{"compound": "GeSiO₄", "space_group": "#20", "method": "PET-OMAD-S (machine-learned potential)", "cell volume per atom [Å³ per atom]": 14.6}
{"compound": "WS₃", "space_group": "#130", "method": "GGA-PBEsol", "cell volume per atom [Å³ per atom]": 24.1}
{"compound": "Al₃PAs₂", "space_group": "#156", "system": "+1% biaxial strain parallel to (0001)", "method": "GGA-PBEsol", "cell volume per atom [Å³ per atom]": 22.4}
{"compound": "Ta₃Co₃Ge₂Si", "space_group": "#174", "method": "SevenNet-0 (machine-learned potential)", "cell volume per atom [Å³ per atom]": 14.0}
{"compound": "Ge₉Si₂C₅", "space_group": "#6", "method": "LDA", "cell volume per atom [Å³ per atom]": 16.4}
{"compound": "SnSi4CGe4", "space_group": "R3m", "system": "at 3 GPa", "method": "GGA-PBE", "cell volume per atom [Å³ per atom]": 20.3}
{"compound": "hexagonal V₂N", "method": "GFN1-xTB (tight binding)", "cell volume per atom [Å³ per atom]": 10.4}
{"compound": "VMoN2", "space_group": "P4/mmm", "method": "PET-OMat-S (machine-learned potential)", "cell volume per atom [Å³ per atom]": 9.5}
{"compound": "HfSnS2Se2", "space_group": "P3m1", "system": "-1.5% uniaxial strain along [11-20]", "method": "rVV10", "cell volume per atom [Å³ per atom]": 24.9}
{"compound": "YHF", "space_group": "#216", "system": "at 12 GPa", "method": "MACE-MPA-0 (machine-learned potential)", "cell volume per atom [Å³ per atom]": 11.9}
{"compound": "NiAs-type CrSb", "space_group": "#194", "system": "non-spin-polarized", "method": "r²SCAN", "cell volume per atom [Å³ per atom]": 18.3, "observed": "CrSb (P63/mmc): volume 19.88 Å³/atom (diffraction)"}
{"compound": "NiAs-type MgS", "space_group": "P63/mmc", "method": "GGA-PBEsol", "cell volume per atom [Å³ per atom]": 17.5, "observed": "MgS (Fm-3m): volume 17.61 Å³/atom (diffraction)"}
{"compound": "AlB2-type ScZn₂", "system": "at 3 GPa", "method": "r²SCAN", "cell volume per atom [Å³ per atom]": 16.5}
{"compound": "CuI2", "space_group": "P4/mmm", "method": "LDA", "cell volume per atom [Å³ per atom]": 36.0}
{"compound": "rock-salt ZrO", "space_group": "Fm-3m", "method": "PET-OMat-S (machine-learned potential)", "cell volume per atom [Å³ per atom]": 12.2, "observed": "volume 12.33 Å³/atom (diffraction)"}
{"compound": "Zr₂Ag", "space_group": "#139", "method": "r²SCAN", "cell volume per atom [Å³ per atom]": 21.3, "observed": "volume 21.08 Å³/atom (diffraction)"}